First-principles data

Task: estimate the GW (G0W0 from PBE) result for Mg1 S1 Se1 Zn1 in Pmm2, No. 25 (+2% [001] uniaxial strain).
Answer: calculated band gap 3.05 eV

Task: estimate the DFT-PBEsol result for RbAgO in P4/nmm.
Answer: volume 24.9 Å³/atom
As measured, RbAgO (I-4m2) has a volume of 24.55 Å³/atom (diffraction).